{"compound": "K3P", "space_group": "P63/mmc", "system": "(0001) surface, 19.4 Å film", "method": "RPBE", "electron affinity (EA) [eV]": 1.54}
{"compound": "(11-20) ordered PbSe0.5Te0.5 surface", "space_group": "R-3m", "system": "4.4 Å thick film", "method": "LDA", "electron affinity (EA) [eV]": 3.75}
{"compound": "(100) ThOS surface", "space_group": "P4/nmm", "system": "9.8 Å thick film", "method": "PBEsol", "electron affinity (EA) [eV]": 3.03}
{"compound": "alpha-GeTe", "space_group": "R3m", "system": "(11-20) surface, 12.5 Å film", "method": "BLYP", "electron affinity (EA) [eV]": 3.74, "expt.": "GeTe (R3m): electron affinity 4.2 eV (2e+20 carriers per cm³, from Al-Al2O3-GeTe junction, tunnelling)"}
{"compound": "ordered BiSbSe1.5Te1.5", "space_group": "Pm", "system": "two-dimensional structure, 1-layer", "method": "HSEsol", "remark": "doubtful", "electron affinity (EA) [eV]": 4.79}
{"compound": "(100) SrCdSbF surface", "space_group": "P4/nmm", "system": "4.4 Å thick film", "method": "PBEsol", "electron affinity (EA) [eV]": 3.25}
{"compound": "(11-20) CsBiF6 surface", "space_group": "R-3", "system": "4.1 Å thick film", "method": "r²SCAN+rVV10", "electron affinity (EA) [eV]": 6.22}
{"compound": "(001) orthorhombic InS surface", "system": "3.9 Å thick film", "method": "PBEsol", "electron affinity (EA) [eV]": 4.15}
{"compound": "(11-20) wurtzite InSb surface", "space_group": "P6_3mc", "system": "7.0 Å thick film", "method": "PBE", "electron affinity (EA) [eV]": 4.15, "expt.": "InSb (zincblende, F-43m): electron affinity 4.6 eV (300 K)"}
{"compound": "(11-20) NaSnN surface", "space_group": "P6_3mc", "system": "8.3 Å thick film", "method": "vdW-DF-C09", "electron affinity (EA) [eV]": 2.58}
{"compound": "(010) Ga2AlPAs2 surface", "space_group": "Imm2", "system": "11.9 Å thick film", "method": "PBEsol", "electron affinity (EA) [eV]": 4.29}
{"compound": "NaAgO", "space_group": "F-43m", "system": "(110) surface, 6.0 Å film", "method": "HSEsol", "electron affinity (EA) [eV]": 3.16}
{"compound": "ZnHgSTe", "space_group": "R3m", "system": "(11-20) surface, 6.5 Å film", "method": "PBE+D3", "electron affinity (EA) [eV]": 3.90}
{"compound": "(11-20) ordered Li2S0.5Se0.5 surface", "space_group": "R-3m", "system": "6.2 Å thick film", "method": "HSE06", "electron affinity (EA) [eV]": 2.04}
{"compound": "(110) ordered Mg0.5Cd0.5Se surface", "space_group": "I-42d", "system": "8.5 Å thick film", "method": "PBEsol", "electron affinity (EA) [eV]": 4.03}
{"compound": "Ga2PSb", "space_group": "R3m", "system": "(11-20) surface, 8.3 Å film", "method": "PBE", "electron affinity (EA) [eV]": 3.93}
{"compound": "(100) Sc5AlN6 surface", "space_group": "C2/m", "system": "20.1 Å thick film", "method": "LDA", "electron affinity (EA) [eV]": 3.75}
{"compound": "(100) t-ZrO2 surface", "system": "3.6 Å thick film", "method": "PBEsol", "electron affinity (EA) [eV]": 2.64, "expt.": "ZrO2 (phase not stated): electron affinity 2.5 eV"}
{"compound": "(100) trirutile MgSb2O6 surface", "system": "4.7 Å thick film", "method": "MS2", "electron affinity (EA) [eV]": 6.11}
{"compound": "(100) TiSiO4 surface", "space_group": "Cmmm", "system": "9.4 Å thick film", "method": "r²SCAN", "electron affinity (EA) [eV]": 6.73}
{"compound": "rutile GeO2", "space_group": "P42/mnm", "system": "(100) surface, 4.5 Å film", "method": "LDA", "electron affinity (EA) [eV]": 6.34}
{"compound": "Si3N4", "system": "(0001) film, about 7 Å thick", "method": "HSE06@PBE", "electron affinity (EA) [eV]": 3.32}
{"compound": "(110) cubic AlSb surface", "system": "13.2 Å thick film", "method": "PBEsol+D3", "electron affinity (EA) [eV]": 4.18, "expt.": "electron affinity 3.6 eV ((110) face, photoelectric threshold minus the band gap)"}
{"compound": "GeSb2STe3", "space_group": "R3m", "system": "two-dimensional structure, 1-layer", "method": "r²SCAN+rVV10", "remark": "doubtful", "electron affinity (EA) [eV]": 4.93}